| Crystal | Symmetry | Theory | Remark | Computed bandgap energy [eV] | experiment |
|---|---|---|---|---|---|
| BiSeBr | Pnma | HSE06 | - | 2.20 | band gap 1.5 eV (experimental value quoted from Springer Materials) |
| LiMgN | F-43m | an optimally tuned hybrid | - | 4.12 | LiMgN (alloy, Fm-3m): band gap 3.2 eV (photoacoustic spectroscopy) |
| TiCeBa2O6 | C2/m, no. 12 | HSE06 | - | 4.01 | - |
| AlHgS2 | C2/m, no. 12 | DD-RSH-CAM with spin-orbit coupling | - | 3.45 | - |
| GaAsP2O8 | C2, no. 5 | G0W0 with spin-orbit coupling | - | 6.92 | - |
| K2Dy3O10B3 | Cm, no. 8 | PBEsol | 4f levels left out | 3.47 | - |
| Rb2TeS2 | Imm2, no. 44 | r2SCAN+rVV10 | - | 1.13 | - |
| Fr2NaInI6 | Fm-3m | DD-RSH-CAM with spin-orbit coupling | - | 2.41 | - |
| ZnSe9 | C2, no. 5 | r2SCAN+rVV10 | - | 1.31 | - |
| skutterudite cobalt triarsenide | - | r2SCAN | - | 0.18 | band gap 0.18 eV (polycrystal, approximate, thermal activation, hot-pressed, Hall coefficient vs temperature) |
| PtK2S2 | Immm, no. 71 | HSE06 | - | 2.41 | - |
| PtAu3Si | Cm | r2SCAN | - | 0.00 | - |